Computed values

Experiment gives Sn3HgCs2Se8 (P212121) a volume of 33.20 Å³/atom (293 K, diffraction).
Q: What does DFT-HSE06 give for Sn3HgCs2Se8 (space group #19)?
A: The volume is 37.1 Å³/atom.

Q: What does r2SCAN+rVV10 with independent particles and r2SCAN+rVV10's gap give for BiCu3O8Se2Cl (space group #59) (on the r2SCAN+rVV10 structure)?
A: The electronic permittivity is 5.04.

Q: What does DFT-HSE06 give for SnSr2Se5 (space group #18) (on the r2SCAN+rVV10 structure)?
A: The calculated band gap is 1.75 eV.

Experiment gives Ga3Co (P42/mnm) a formation enthalpy of -118 kJ/mol (give or take 0.023, by high-temperature direct synthesis calorimetry).
Q: What does rVV10 give for Ga3Co (space group #136)?
A: The formation energy is -0.20 eV/atom.

Task: estimate the vdW-DF-cx result for Ru2Si3 (space group Pbcn).
Answer: formation energy -0.64 eV/atom

When RuSc (Pm-3m) is measured, a = 3.203 Å (experimental lattice constant quoted from earlier work).
Task: estimate the DFT-r2SCAN result for CsCl-type RuSc.
Answer: lattice constant a 3.194 Å

As measured, Th3Si2 (P4/mbm) has a = 7.841, c = 4.166 Å (tetragonal).
Task: estimate the BEEF-vdW result for Th3Si2 (space group P4/mbm).
Answer: lattice constant a 7.855 Å and lattice constant c 4.163 Å

Q: What does DD-RSH-CAM with spin-orbit coupling give for Ba3P3O10Cl (space group #29) (on the r2SCAN structure)?
A: The calculated band gap is 9.39 eV.